Calculated properties

Compound & Space group & System & Functional & Remark & Top optical phonon [cm-1] & observed \\
\hline
NbP & P-6m2 & - & vdW-DF-C09 & without LO-TO splitting & 370 & NbP (I41md): highest zone-centre phonon 391 cm⁻¹ (single crystal, Raman at room temperature) \\
stishovite (SiO$_{2}$) & P4$_{2}$/mnm & P = 5 GPa & PET-OMat-S (machine-learned potential) & without LO-TO splitting & 922 & SiO2 (P42/mnm) at ambient pressure: highest zone-centre phonon 966.2 cm⁻¹ (Raman) \\
MgCdZnO$_{3}$ & P3m1 & - & DFT-PBEsol & without LO-TO splitting & 582 & - \\
Heusler MnNi2Ge & Fm-3m & - & DFT-PBE & without LO-TO splitting & 236 & - \\
In3GaTeSe3 & P3m1 & at 1 GPa & PBE+D3(BJ) & without LO-TO splitting & 254 & - \\
zinc-blende GaSb & - & +1.5% [111] uniaxial strain & rev-vdW-DF2 & without LO-TO splitting & 203 & GaSb (F-43m): highest zone-centre phonon 226 cm⁻¹ (by Raman scattering, on a bulk sample) \\
CaLa$_{4}$HgSe$_{8}$ & I$\bar{4}$ & - & PET-OMat-S (machine-learned potential) & without LO-TO splitting & 181 & - \\
BaTiSe3 & Amm2 & - & MACE-MPA-0 (machine-learned potential) & without LO-TO splitting & 262 & - \\
TaNb2AsO10 & Pm & - & PET-OMat-S (machine-learned potential) & without LO-TO splitting & 977 & - \\
hexagonal close-packed Ir & - & (0001) plane strained biaxially by -3% & SevenNet-0 (machine-learned potential) & without LO-TO splitting & 106 & - \\
tetragonal Sr$_{2}$MgWO$_{6}$ & - & (001) plane strained biaxially by -1% & DFT-PBE & without LO-TO splitting & 820 & unstrained Sr2MgWO6 (I4/m): highest zone-centre phonon 857 cm⁻¹ (powder, Raman) \\
Hf2AgCd & P4mm & - & DFT-PBEsol & without LO-TO splitting & 167 & - \\
WMo & Cmmm & -3.6% biaxial strain in the (001) plane & EAM (force field) & without LO-TO splitting & 268 & - \\
ZrSiC$_{2}$ & P3m1 & (0001) plane strained biaxially by -1% & MACE-MPA-0 (machine-learned potential) & without LO-TO splitting & 712 & - \\
ordered SnCd$_{0.5}$Zn$_{0.5}$O$_{2}$ & P4/mmm & - & MACE-MPA-0 (machine-learned potential) & without LO-TO splitting & 227 & - \\
vacancy-ordered double perovskite Cs$_{2}$SnCl$_{6}$ & - & (001) plane strained biaxially by -2% & DFT-PBE & without LO-TO splitting & 284 & unstrained Cs2SnCl6 (vacancy-ordered double perovskite, Fm-3m): highest zone-centre phonon 308 cm⁻¹ (powder, Raman spectroscopy) \\